First-principles data

formula; symmetry; case; functional; remark; result; lab value
α-Si₃N₄; -; -1.6% (0001) biaxial strain; GFN1-xTB (tight binding); -; "energy relative to the unstrained cell 6.470 meV/atom; mean in-plane stress, positive in tension -5.702 GPa"; -
Ir₆MoTi₅; Pm, No. 6; +1.5% (010) biaxial strain; PBEsol; -; "longest distance from Mo to its first shell of neighbours 3.095 Å; strain normal to the (010) plane -1.308 %"; -
hcp Ag; P63/mmc; +1.5% biaxial strain in the (11-20) plane; r2SCAN; -; volume 17.6 Å³/atom; unstrained Ag (P63/mmc): volume 17.81 Å³/atom (diffraction)
In2SeS; Pm; -3% uniaxial strain along [100]; HSE06@PBE; -; calculated band gap 1.35 eV; -
ErP2; P6/mmm; -; PBEsol; -; net moment 0.79 μB/atom; -
HfWS₂Se₂; P6̄m2, No. 187; -; PBE+D3(BJ); -; energy of formation -0.92 eV/atom; -
YN; P6̄m2, No. 187; -; r2SCAN; doubtful: it includes the strain energy of another functional's geometry; energy of formation -1.49 eV/atom; YN (Fm-3m): formation enthalpy -71 kcal/mol, or -1.54 eV/atom (298 K)
Cd₂Sb₂Te₅; P3̄m1, No. 164; +0.75% uniaxial strain parallel to [112̄0]; PET-OMat-S+D3(BJ) (machine-learned potential); -; volume 29.5 Å³/atom; -
Ni₄Pt₂FeMn; Pmm2, No. 25; -; PBE; -; "lattice constant a 3.678 Å; lattice constant b 3.725 Å; lattice constant c 7.363 Å; density 12.11 g/cm³; mean distance to the nearest neighbour 2.540 Å"; -
CoRh; P4/mmm, No. 123; -; LDA; doubtful: the cells may be in different spin or electronic states, so their differences needn't come from the stated change; energy relative to the R-3m order -23.72 meV/atom; -
InAl4BN6; P3m1; -; PBE; doubtful: it includes the strain energy of another functional's geometry; energy of formation -0.85 eV/atom; -
Y₂AlLaO₆; P3m1, No. 156; -; PBE; -; mean electron mass 0.58 m_e; -
Ga₃InTeSe₃; P3m1, No. 156; +2% (0001) biaxial strain; HSE06; doubtful: the step to a band edge, which was taken from another method's bands, may not hold here; calculated band gap 0.48 eV; -
Mn₅MgS₃Se₃; P3m1, No. 156; -; PBE; -; "density 3.597 g/cm³; mean distance to the nearest neighbour 2.481 Å; lattice constant a 4.112 Å; lattice constant c 19.93 Å; mean distance from the Mn site to its 4 nearest neighbours 2.517 Å"; -
GaIn₂PAs₂; Imm2, No. 44; +1.5% (100) biaxial strain; r2SCAN; -; "energy relative to the unstrained cell 4.693 meV/atom; mean in-plane stress, positive in tension 1.965 GPa"; -
TaSn4S10; P-3m1; -1.6% uniaxial strain along [1-100]; r2SCAN; -; density of states within about 0.4 eV of the Fermi level 0.155 states/eV per atom; -